Calculated properties

At the DFT-PBEsol level, mercuric cyanamide [#166] (remark: without LO-TO splitting) shows a highest-frequency Γ mode without LO–TO splitting of 1972 1/cm. At the PET-OMat-S+D3(BJ) (machine-learned potential) level, B₇NSb₆ [#146] (remark: without LO-TO splitting) shows a highest-frequency Γ mode without LO–TO splitting of 756 1/cm. According to DFT-HSE06, WC-type molybdenum monocarbide ((101̄0) biaxial strain, ε = +3%) (remark: without LO-TO splitting) has a highest-frequency Γ mode without LO–TO splitting of 590 1/cm. According to DFT-PBEsol, ThAg₂Na₂S₄ [#12] (remark: without LO-TO splitting) has a highest-frequency Γ mode without LO–TO splitting of 289 1/cm. According to DFT-PBEsol, SrPdPt2O6 [Cmmm] (+4.5% biaxial strain in the (100) plane) (remark: without LO-TO splitting) has a highest-frequency Γ mode without LO–TO splitting of 656 1/cm. According to PET-OMAD-S (machine-learned potential), Li₃Zn [#221] (remark: without LO-TO splitting) has a highest-frequency Γ mode without LO–TO splitting of 400 1/cm. According to PET-OMAD-S (machine-learned potential), ordered Ba₀.₅Ca₀.₅WO₄ [#119] (remark: without LO-TO splitting) has a highest-frequency Γ mode without LO–TO splitting of 963 1/cm. According to PET-OMat-S (machine-learned potential), ordered LiMgSb₀.₅As₀.₅ [#99] (remark: without LO-TO splitting) has a highest-frequency Γ mode without LO–TO splitting of 339 1/cm. According to DFT-r2SCAN, CdCu₂GeSeTe₃ [#8] ((001) biaxial strain, ε = +0.75%) (remark: without LO-TO splitting) has a highest-frequency Γ mode without LO–TO splitting of 232 1/cm. At the rVV10 level, PtHfS₃Te [#156] (remark: without LO-TO splitting) shows a highest-frequency Γ mode without LO–TO splitting of 307 1/cm. At the DFT-PBEsol level, wolframite indium orthotantalate [#13] (+1% uniaxial deformation along [010], cell otherwise fixed) (remark: without LO-TO splitting) shows a highest-frequency Γ mode without LO–TO splitting of 792 1/cm. Measurements on unstrained InTaO4 (P2/c) find a highest zone-centre phonon of 829 cm⁻¹ (powder, Raman scattering). According to DFT-PBEsol, AuCuAl [P3m1] (remark: without LO-TO splitting) has a highest-frequency Γ mode without LO–TO splitting of 273 1/cm. According to DFT-PBEsol, Zr₂NbC [#63] ((010) biaxial strain, ε = +3%) (remark: without LO-TO splitting) has a highest-frequency Γ mode without LO–TO splitting of 474 1/cm. At the DFT-r2SCAN level, CaCdO2 [P4/mmm] (remark: without LO-TO splitting) shows a highest-frequency Γ mode without LO–TO splitting of 406 1/cm. According to DFT-PBEsol, ordered SrGe₂Sb₁.₅As₀.₅ [#8] (remark: without LO-TO splitting) has a highest-frequency Γ mode without LO–TO splitting of 190 1/cm. According to PET-OMat-S (machine-learned potential), Sc3Pb [Pm-3m] (remark: without LO-TO splitting) has a highest-frequency Γ mode without LO–TO splitting of 204 1/cm.